C12N2Br2F8 (C2/c): theory against experiment

Volume. Measurements give 14.11 Å³/atom (100 K, diffraction) and 14.14 Å³/atom (150 K, diffraction). Calculations give 13.51 Å³/atom with r²SCAN+rVV10.